Crystal	Symmetry	Functional	Mean atomic volume [Å³ per atom]	measured
cotunnite-type SnCl2	-	PBEsol	25.3	volume = 26.49 Å³/atom (diffraction)
Au	Cmcm	PBE	18.0	Au (Fm-3m): volume = 16.88 Å³/atom (293 K, diffraction)
alpha-CsSnI3	Pm-3m	TPSS	50.0	CsSnI3 (Pnma): volume = 43.59 Å³/atom (300 K, diffraction)
Mo2Se3Te	P3m1	PBE+D3(BJ)	20.8	-